DFT results

r2SCANh run on scheelite-type BaWO4 (I41/a) finished: elastic stiffness c33 = 86.0 GPa, elastic stiffness c44 = 28.9 GPa, elastic stiffness c66 = 36.4 GPa
revPBE run on gamma-CuI (F-43m) finished: ε_s = 8.4; vs experimental value: static permittivity 6.5
r2SCAN+D3 run on Fe₁₂BaO₁₉ (P6₃/mmc) (remark: D3 may have made this false; the highest polar mode's) finished: zone-center transverse-optic mode frequency ω_TO = 666 cm-1
r2SCAN+D3 run on tetragonal Mn₂B (I4/mcm) finished: atomic volume = 9.0 A^3/atom; vs experimental value: volume 9.29 Å³/atom (diffraction)